First-principles data

Within PBEsol, Ca2NbTiO6 in P4/mmm is found to have a cell volume per atom of 12 A^3/atom.
BaSrZn2O2S2 in Amm2 was studied in PBEsol, where its cell volume per atom equals 18 A^3/atom.
cubic Ta in Im-3m, cubic was studied in LDA, where its cell volume per atom equals 17 A^3/atom. Experimentally, it has a volume of 18.01 Å³/atom (diffraction).
Sr2HfZrO6 in Pmna was studied in MACE-MPA-0 (machine-learned potential), where its cell volume per atom equals 14 A^3/atom.
monoclinic ordered Si0.625Ge0.375 in Cm, monoclinic was studied in PBEsol, where its cell volume per atom equals 22 A^3/atom.
beta-Ti was studied in PET-OMat-S (machine-learned potential), where its cell volume per atom equals 17 A^3/atom. In the lab, Ti (Im-3m) shows a volume of 17.68 Å³/atom (298 K, diffraction).
Within PBEsol, trigonal Si2CGe in P3m1, trigonal is found to have a cell volume per atom of 15 A^3/atom.
tetragonal ordered PbSe0.5Te0.5 in P4/mmm, tetragonal was studied in PBE, where its cell volume per atom equals 33 A^3/atom.
Within PET-OMAD-S (machine-learned potential), Cd2ZnSe3 in I-4m2 is found to have a cell volume per atom of 26 A^3/atom.
Within PET-OMAD-S (machine-learned potential), cristobalite-type GeO2 in P4_12_12, tetragonal is found to have a cell volume per atom of 15 A^3/atom. When GeO2 (P42/mnm) is measured, the volume is 9.26 Å³/atom (diffraction).
Within r2SCAN, monoclinic SnGe2Si7C2 in Cm, monoclinic is found to have a cell volume per atom of 18 A^3/atom.
monoclinic W2NbZr3N6 in Cm, monoclinic was studied in optB88-vdW, where its cell volume per atom equals 12 A^3/atom.
orthorhombic Pb2Cs2Cl3IBr2 in Pmm2, orthorhombic was studied in PBEsol, where its cell volume per atom equals 39 A^3/atom.
tetragonal ZrSiO4 in I4_1/amd, tetragonal was studied in PBEsol, where its cell volume per atom equals 11 A^3/atom. In experiments on it, the volume is 10.90 Å³/atom (diffraction).
orthorhombic Hf2AlRbS4O2 in Cmmm, orthorhombic was studied in LDA, where its cell volume per atom equals 20 A^3/atom.
Within PBEsol, wurtzite ZnS in P63mc is found to have a cell volume per atom of 19 A^3/atom. As measured, it has a volume of 19.81 Å³/atom (diffraction).
orthorhombic ordered Ga0.8Al0.2Bi in Imm2, orthorhombic was studied in PBEsol, where its cell volume per atom equals 32 A^3/atom.
Within PET-MAD-S 1.6 (machine-learned potential), tetragonal Pb8SeS3Te4 in I4/mmm, tetragonal is found to have a cell volume per atom of 31 A^3/atom.
orthorhombic In4Au in Ccce, orthorhombic was studied in SevenNet-0 (machine-learned potential), where its cell volume per atom equals 26 A^3/atom.
Within LDA, monoclinic Nb2ScLaO8 in C2, monoclinic is found to have a cell volume per atom of 12 A^3/atom.
orthorhombic PbBr2 in Cmce, orthorhombic was studied in LDA, where its cell volume per atom equals 34 A^3/atom. When PbBr2 (Pnma) is measured, the volume is 30.32 Å³/atom (diffraction).
cubic ordered Al0.75Ga0.25N in Pm-3m, cubic was studied in PBEsol, where its cell volume per atom equals 9 A^3/atom.
PdNiSi2 in Pmc21 was studied in MACE-MPA-0 (machine-learned potential), where its cell volume per atom equals 13 A^3/atom.
Within PET-OMAD-S (machine-learned potential), monoclinic CdMgSeS in Cm, monoclinic is found to have a cell volume per atom of 25 A^3/atom.
Ti4Pt4Si3Ge in P-43m was studied in PBEsol, where its cell volume per atom equals 17 A^3/atom.
Within PBE, cubic ordered Mg0.25Zn0.75O in Pm-3m, cubic is found to have a cell volume per atom of 10 A^3/atom.
Within SevenNet-l3i5 (machine-learned potential), monoclinic SnHfSO3 in Cm, monoclinic is found to have a cell volume per atom of 15 A^3/atom.
Within RPBE, cubic ordered Cd0.75Hg0.25Te in P-43m, cubic is found to have a cell volume per atom of 38 A^3/atom.
Al3As2PO12 in C2 was studied in MACE-MPA-0+D3(BJ) (machine-learned potential), where its cell volume per atom equals 14 A^3/atom.
monoclinic Zn2HgO3 in Cm, monoclinic was studied in PBEsol, where its cell volume per atom equals 13 A^3/atom.
Within LDA, orthorhombic Ga3In2P2Sb3 in Imm2, orthorhombic is found to have a cell volume per atom of 27 A^3/atom.
Within PBE, Cs2PbSnBr3Cl3 in Cmmm is found to have a cell volume per atom of 40 A^3/atom.